Computed values

iron copper germanide (FeCuGe4) (Fmmm), Fe-site Mo, substitution level 1/4 by DFT (PBEsol) => substitution energy 0.8 eV
RbLi2F3 (I4/mmm) by hybrid DFT (HSE06) => calculated band gap 9.3 eV
Ca6ZnAl intermetallic (I4/mmm), (100) surface plane, 5.3 Å thick by DFT (r2SCAN) => surface energy 0.6 J/m²
InZr4C2Se (P-6m2) by DFT (r2SCAN) => lattice constant a 3.422 Å, lattice constant c 13.78 Å
delafossite GaAgO2 (R-3m), O-site Ge, substitution level 1/14 by HLE16 => calculated widest gap near the Fermi level 0.886 eV, calculated gap between filled and empty levels 0.000 eV [experimental value: undoped GaAgO2 (3-layer polytype, R-3m): band gap = 2.5 eV (powder, diffuse reflectance)]
sanmartinite (WZnO4), W-site Ga, 25% Ga doping by DFT (PBEsol) => net spin moment of the cell 2.995 μB, largest spin moment on one atom 0.627 μB
Th3P4-type Pa3As4, As-site Bi, substitution level 1/16 by PET-MAD-S 1.6 (machine-learned potential) => substitution energy 2.0 eV
MgIrAgIn intermetallic (F-43m), Ag-site Cu, substitution level 1/8 by MS0 => density of states within about 0.4 eV of the Fermi level 0.382 states/eV per atom
GaIn4AsSb4 (Imm2), (100) surface plane, 9.0 Å thick by r²SCAN+D4 => surface energy 0.5 J/m²
niobium oxide (Nb2O5) (C2/m) by DFT (PBEsol) => bulk modulus 62 GPa
VPdTe4 (Cm), sheet, 2 layers by DFT (PBEsol) (remark: doubtful) => work function 4.6 eV
magnesium cadmium zinc telluride (MgCdZn2Te4) (P3m1), (11-20) surface plane, 4.4 Å thick by DFT-LDA => electron affinity 3.1 eV
stibnite Sb2S3 (Pnma), Sb-site W (5-fold site), substitution level 1/16 by MACE-MPA-0 (machine-learned potential) (remark: doubtful: it includes the strain energy of another functional's geometry) => substitution energy 1.2 eV
Sn4ZrS4Se6 (P3m1), Se-site Sb (site 4 of 6), substitution level 1/18 by TM (remark: doubtful: it includes the strain energy of another functional's geometry) => substitution energy 1.7 eV
barium silver tin germanide (Ba2Ag4SnGe3) (Amm2) by hybrid DFT (HSE06) => density of states within about 0.4 eV of the Fermi level 0.318 states/eV per atom, energy of mixing from BaAg2Sn2 and BaAg2Ge2 in the I4/mmm structure 1.817 meV/atom
Pb2KC2O6F (P63/mmc), atomically thin sheet, layer number N = 1 by TASK => electron affinity 0.7 eV
double perovskite CoCa2TeO6, neutral O monovacancy (site 3 of 3), supercell size: 40 atoms by DFT (r2SCAN) => net spin moment of the cell 12 μB, largest spin moment on one atom 2.634 μB
ordered Sr0.2Ca0.8S (C2/m), (110) surface plane, 11.4 Å thick by DFT (PBEsol) => ionization potential 4.6 eV
ordered Sr0.5Ca1.5Ge (Pmc21), (110) surface plane, 8.5 Å thick by DFT (r2SCAN) => surface energy 0.8 J/m²
cobalt aluminum silicide (Co2AlSi) (P4/mmm), (110) surface plane, 11.4 Å thick by hybrid DFT (HSE06) => calculated band gap 0.0 eV
TaMn2Ge (P4/mmm) by DFT (PBEsol) => density of states within about 0.4 eV of the Fermi level 0.815 states/eV per atom, largest spin moment on one atom 0.551 μB
langasite-type Ba3Fe3Si2TaO14, neutral Ta-on-Fe antisite, supercell size: 46 atoms by DFT (r2SCAN) (remark: not the ground state) => net spin moment of the cell 23 μB, largest spin moment on one atom 3.867 μB
Hf4Zr2CN5 (C2/m), (010) surface, 4.8 Å film by SOGGA => density of states within about 0.2 eV of the Fermi level 0.538 states/eV per atom
tantalum nickel germanide (Ta2Ni3Ge) (P63/mmc), (10-10) surface plane, 12.6 Å thick by hybrid DFT (HSE06) => work function 4.3 eV
yttrium platinum nickel carbide (Y2PtNiC) (P4/mmm) by DFT (PBEsol) => lattice constant a 4.904 Å, lattice constant c 3.581 Å
ytterbium vanadium oxide (YbVO4) (I41/amd), (100) surface plane, 3.5 Å thick by DFT (PBEsol) (remark: 4f levels left out) => electron affinity 3.9 eV
MgHf2Zr intermetallic (P4mm), (110) surface plane, 10.9 Å thick by DFT (PBEsol) => surface energy 1.7 J/m²
FrLuS2 (P63/mmc) by vdW-DF2 => calculated widest gap near the Fermi level 1.980 eV, calculated gap between filled and empty levels 1.980 eV
LaIrAl6 (P4/mmm), Zr substituting for La, 1 in 4 by optB88-vdW (remark: doubtful: it includes the strain energy of another functional's geometry) => substitution energy 1.7 eV
potassium sodium iron oxide (K3NaFe2O8) (P-3m1), Fe-site Rh, substitution level 1/6 by r²SCAN+rVV10 => net spin moment of the cell 11 μB, largest spin moment on one atom 1.339 μB
ZrAg2Rb2Se2Te2 (C2), neutral Te-on-Ag antisite (site 2 of 2), supercell size: 36 atoms by r²SCAN+D3(BJ)-ATM => net spin moment of the cell 1 μB, largest spin moment on one atom 0.169 μB
Nb3TiC2P2 (P3m1), (11-20) surface plane, 8.1 Å thick by v2-sregTM => work function 4.1 eV